Calculated properties

Task: estimate the r2SCAN meta-GGA result for RhNbO4 in C2/m, No. 12.
Answer: field gradient Vzz (Rh) 2.14 ×10²¹ V/m², field gradient's asymmetry (Rh) 0.13, field gradient Vzz (Nb) -2.54 ×10²¹ V/m², field gradient's asymmetry (Nb) 0.44, quadrupole coupling size (Nb) 19.6 MHz and highest NQR line (Nb) 3.22 MHz

Task: estimate the r2SCAN+rVV10 result for In2Se in P63/mmc.
Answer: volume 27.4 Å³ per atom

Q: What does r2SCAN meta-GGA give for AcRh2Sn in R-3m, No. 166?
A: The formation energy is -0.73 eV per atom.

Q: What does r2SCAN+rVV10 give for Ba2CoIr in R3m, No. 160?
A: The field gradient Vzz (Co) is 6.87 ×10²¹ V/m², the field gradient's asymmetry (Co) is 0.00, the quadrupole coupling size (Co) is 69.8 MHz and the highest NQR line (Co) is 14.9 MHz.

Q: What does r2SCAN meta-GGA give for SrMg2Zn2Sn2 in R-3m, No. 166?
A: The mean Bader charge (Sr) is 1.37 e, the mean Bader charge (Mg) is 1.53 e, the mean Bader charge (Zn) is -0.65 e and the mean Bader charge (Sn) is -1.56 e.

Q: What does r2SCAN meta-GGA give for Mg8In3Ga2 in Cmmm, No. 65?
A: The states at the Fermi level per eV per atom of its element (In 5s) is 0.11, the states at the Fermi level per eV per atom of its element (In 5p) is 0.52, the states at the Fermi level per eV per atom of its element (Ga 4s) is 0.035 and the states at the Fermi level per eV per atom of its element (Ga 4p) is 0.52.

Task: estimate the r2SCAN meta-GGA result for La2Ir3ZnAs4 in P-4m2, No. 115.
Answer: electrons per atom (filled shells, Zn 3d) 9.9, band centre from the Fermi level (filled shells, Zn 3d) -8.02 eV, electrons per atom (filled shells, As 4s) 1.6, band centre from the Fermi level (filled shells, As 4s) -12.04 eV, electrons per atom (filled shells, As 4p) 3.5 and band centre from the Fermi level (filled shells, As 4p) -4.51 eV

Q: What does r2SCAN meta-GGA give for VNi4Ge in C2/m, No. 12?
A: The elastic constant (C11) is 363 GPa, the elastic constant (C12) is 170 GPa, the elastic constant (C13) is 125 GPa, the elastic constant (C22) is 323 GPa, the elastic constant (C23) is 158 GPa and the elastic constant (C33) is 381 GPa.

Task: estimate the r2SCAN meta-GGA result for YScFe4B4 in P4/mmm.
Answer: states at the Fermi level 0.34 per eV per atom

Q: What does r2SCAN+rVV10 give for Bi4VTe7 in P-3m1?
A: The site moments (V) is 2.71 μB.

Task: estimate the r2SCAN meta-GGA result for Ti2MnNiIr2Ga2 in P-4m2, No. 115.
Answer: electrons per atom (filled shells, Ir 5d) 8.0, band centre from the Fermi level (filled shells, Ir 5d) -3.54 eV, electrons per atom (filled shells, Ga 4s) 1.2, band centre from the Fermi level (filled shells, Ga 4s) -7.91 eV, electrons per atom (filled shells, Ga 4p) 2.7 and band centre from the Fermi level (filled shells, Ga 4p) -4.01 eV

Task: estimate the r2SCAN meta-GGA result for SrAuIn in P-62m.
Answer: field gradient Vzz (Sr) 2.23 ×10²¹ V/m², field gradient's asymmetry (Sr) 0.95, quadrupole coupling size (Sr) 16.4 MHz, highest NQR line (Sr) 2.53 MHz, field gradient Vzz (In) 2.01 ×10²¹ V/m² and field gradient's asymmetry (In) 0.36

Task: estimate the r2SCAN shifted to the HSE06 gap result for NaAs in P212121, No. 19.
Answer: refractive index at 589 nm (along a) 3.71, refractive index at 589 nm (along b) 3.36 and refractive index at 589 nm (along c) 3.61

Task: estimate the r2SCAN+rVV10 result for BaSrBiAt in R3m, No. 160.
Answer: energy above hull 7 meV/atom, density 6.00 g/cm³ and formation energy with spin-orbit coupling -1.364 eV/atom

Task: estimate the HSE06 hybrid DFT result for NiGa2O4 in Imma.
Answer: calculated band gap 3.12 eV
In the lab, NiGa2O4 (alloy, Fd-3m) shows a band gap of 3.8 eV (film, spectroscopic ellipsometry).

Task: estimate the r2SCAN meta-GGA result for Mg2HfTaN4 in P2/m, No. 10.
Answer: mean Bader charge (Mg) 1.73 e, mean Bader charge (Hf) 2.28 e, mean Bader charge (Ta) 2.33 e and mean Bader charge (N) -2.02 e